DFT results

Q: What does DFT (r2SCAN) give for Zn₂V₂Se₃S₃ in #6?
A: The E_form is -0.80 eV/atom.

Q: What does SG4 give for Au₆In₂Sb in #12?
A: The N(E) within ~0.2 eV of EF is 0.344 states/eV per atom.

Q: What does PET-MAD-S 1.6+D3(BJ) (machine-learned potential) give for BeHg₃S₂Se₂ in #160?
A: The lowest q = 0 optical phonon frequency ν_opt (minus sign if imaginary) is 16.49 cm-1.

Q: What does DFT (r2SCAN) give for Ca3HfTiO7 in I4mm (at 12 GPa)?
A: The volume strain εV is -6.430 %.

Task: estimate the r2SCAN0 result for ScHOSe in #36.
Answer: computed lowest direct bandgap 4.472 eV

Task: estimate the PET-OMat-S (machine-learned potential) result for Y₂Ge₃Si₂ in #12.
Answer: E_form -0.45 eV/atom

Q: What does EAM (force field) give for B19 TiAu (-1.5% uniaxial strain along [010])?
A: The V/N is 17.9 Å3/atom.
Measurements on unstrained TiAu (Pm-3m) find a volume of 17.23 Å³/atom (diffraction).

Task: estimate the rev-vdW-DF2 result for Ga₆TeSe₂S₃ in #156 (+0.5% uniaxial strain along [1-100]).
Answer: computed bandgap energy 0.00 eV